Formula & Space group & Case & Theory & Result & measured \\
\hline
TaKO$_{3}$ & Pm$\bar{3}$m & shear strain of +3.6% between the [001] and [110] directions & GGA-PBEsol & mean electronic relative permittivity 5.467; long-wavelength refractive index (mean over directions) 2.338 & unstrained TaKO3 (Pm-3m): electronic permittivity = 4.592, refractive index = 2.152 (single crystal, refractive index at 1539 nm) \\
Ge$_{4}$SSe$_{2}$Te & R3m & - & optB88-vdW & mean electron effective mass 0.26 electron masses & - \\